Computed values

| compound | symmetry | system | method | theoretical smallest direct gap [eV] | experimental value |
|---|---|---|---|---|---|
| alpha-cristobalite GeO2 | P41212 | (001) surface, 5.4 Å film | PBE+D3(BJ) | 2.335 | bulk GeO2 (rutile, P42/mnm): band gap = 4.68 eV |
| In2SeS | P-3m1 | 2D form, layer count 3 | HSE06@PBE | 1.635 | - |
| o-HfO2 | Pca21 | - | GLLB-SC | 7.780 | HfO2 (monoclinic, P21/c): smallest direct gap = 5.61 eV (powder, 300 K, diffuse reflectance) |
| NaSrP | P-62m | (10-10) surface, 20.0 Å film | DFT-PBE | 0.619 | - |